Computed values

compound	symmetry	case	theory	calculated VBM–CBM gap [eV]	experiment
LaSeI	P63/mmc	-	HSEsol	0.99	-
PtGeSe	Pca21, No. 29	-	r2SCANh	1.00	-
YKCs2Br6	P42/m, No. 84	-	HSE	5.35	-
RhMnO3	R3, No. 146	-	r2SCAN+U	0.11	-
Co2Si5O12	P222	-	r2SCAN+U	3.53	-
MoTl2O4	R3, No. 146	-	r2SCANh	4.53	-
AgGaCl4	P-42c	-	HSE	4.70	-
PtScSi	P-62m, No. 189	-	GGA-PBE	0.00	-
Mg2YbSb2	P-3m1, No. 164	-	HSE	0.84	-
Hf2Os3Sb2	R3m	-	HSE	0.52	-
KScS2O8	P-3, No. 147	-	an optimally tuned hybrid	9.34	-
SnTl3SbSe4	Cm, No. 8	-	HSE	0.52	-
In2YbSe4	Cccm, No. 66	-	HSE	1.41	-
trigonal Bi2Cs3Cl9	-	-	HSE	3.93	Bi2Cs3Cl9 (Pnma): optical gap = 3.02 eV (UV-vis absorption)
LiAgAl2S4	Pc	-	HSE	4.09	-
ScIrF6	R-3	-	evGW0	6.02	-
Ba3P4	Fdd2, No. 43	-	HSE	1.11	-
double perovskite RhZnLa2O6	-	-	GGA-PBE	0.00	-
Cu2KF6	I41md, No. 109	-	r²SCAN	0.00	-
Bi2AgRbSe4	R3m, No. 160	-	HSE	0.62	-
Bi2Se3	C2/m, No. 12	-	HSE	0.91	Bi2Se3 (phase not stated): band gap = 0.3 eV (direct)
KGeH3	P21/m, No. 11	-	HSE	3.11	-
RaBa2Cl6	I4/mmm	-	r2SCAN0	7.72	-
PbO	Pmmn	-	HSE	1.97	PbO (phase not stated): band gap = 2.8 eV
SnBeF4	P4/n, No. 85	-	DD-r2SCANH with spin-orbit coupling	7.59	-
PdK2As2	Cmcm, No. 63	start: r²SCAN	GW (G0W0@r2SCAN)	1.30	-
ZrSc2As2Se2	R-3m, No. 166	-	r2SCAN+rVV10	0.00	-
SnNiLu	Pnma, No. 62	-	GGA-PBE	0.00	-
Tl2O	P-3m1, No. 164	-	HSE	0.83	-
RhSeI	P3m1, No. 156	-	HSE	0.44	-
Li2BaSiSe4	I-42m	-	HSEsol	2.71	band gap = 2.47 eV (tetragonal)
Zn2ScLiSi2	P-3m1, No. 164	-	GGA-PBE	0.00	-